First-principles data

Compound  Symmetry  System  Functional  Remark  Result  expt.
TiO2 (anatase)  -  C2/m film, (101) orientation, biaxial strain of -2%, with a, b, c as in ideal anatase  r2SCAN+rVV10  not checked against measurements  a-axis length 3.818 Å; unit-cell dimension b 3.699 Å; c-axis length 9.436 Å; V_cell/Z 33.30 Å3; maximum deviation from 90° of the angles between lattice vectors 2.2 °  -
wurtzite GaN co-doped with Zn (4.17% of cation sites) and Zr (4.17% of cation sites)  -  zero external stress, random alloy modelled by one Ga44Zn2Zr2N48 SQS  PBEsol  not checked against measurements  cell length a 3.203 Å; unit-cell parameter c 5.199 Å  -
polar orthorhombic (Pca21) Hf0.5Zr0.5O2 with Ca on 3.12% of the cation sites and compensating vacancies on 1.56% of the O sites  -  (001) film at +3% biaxial strain, one quasi-random Zr16Hf15CaO63 cell  LDA  not checked against measurements  cell length a 5.355 Å; cell length b 5.151 Å; unit-cell parameter c 4.939 Å  -
polar orthorhombic ZrO2 (space group 29) with a cation-site Si fraction of 6.25%  -  (111) film, in-plane biaxial strain -1%, a single quasi-random Zr30Si2O64 configuration  r2SCAN+rVV10  not checked against measurements  cell length a 5.276 Å; cell length b 5.032 Å; unit-cell parameter c 5.045 Å  -
Hf0.5Zr0.5O2 (polar orthorhombic Pca2₁) doped with Y on 6.25% of the cation sublattice and charge-balanced by vacancies on 1.56% of O sites  -  (001) film, in-plane biaxial strain 0%, a single quasi-random Hf15Zr15Y2O63 configuration  LDA  not checked against measurements  cell length a 5.207 Å; cell length b 5.012 Å; unit-cell parameter c 5.042 Å  -
Cu3Sn  P63/mmc  -  RPBE  -  cell length a 5.6582 Å; c-axis length 4.3652 Å  -
4-formula-unit SrTiO3 perovskite supercell with 1 Ge substituted for Ti  -  sp. gr. P4/m, zero applied stress, pseudo-cubic basis with c ≥ b ≥ a  PBEsol  not checked against measurements  a-axis length 3.862 Å; unit-cell dimension b 3.862 Å; c-axis length 3.878 Å; V_cell/Z 57.83 Å3; mean interoctahedral B–X–B bond angle 174.7 °  -
wurtzite AlN with Zn on 16.7% of the cation sites and Ti on 16.7% of the cation sites  -  (0001) film at +1% biaxial strain, one quasi-random Al32Zn8Ti8N48 cell  r2SCAN  not checked against measurements  cell length a 3.200 Å; unit-cell parameter c 4.997 Å  -
zincblende Zn0.67Mg0.33O with 16.7% Be cation substitution  -  zero external stress, random alloy modelled by one Zn24Mg16Be8O48 SQS  PBEsol  not checked against measurements  cell length a 4.426 Å  -
planar-constrained hexagonal h-GaN with 16.7% of the cations replaced by Gd  -  in-plane cell vectors of the wurtzite phase's (0001) plane scaled by +2% biaxial strain, one special quasi-random Ga40Gd8N48 cell  PBEsol  not checked against measurements  cell length a 3.359 Å; unit-cell parameter c 4.958 Å  -
planar-constrained hexagonal h-Al0.67Sc0.33N with 8.33% of the cations replaced by B  -  in-plane cell vectors of the wurtzite phase's (0001) plane scaled by -2% biaxial strain, one special quasi-random Al28Sc16B4N48 cell  r2SCAN  not checked against measurements  cell length a 3.182 Å; unit-cell parameter c 4.799 Å  -
BaPb  Cmcm, #63  c < a < b setting  PBEsol  -  cell length a 5.292 Å; unit cell dimension b 12.634 Å; c-axis length 4.784 Å  a = 5.29, b = 12.6, c = 4.78 Å (on the paper's own axes)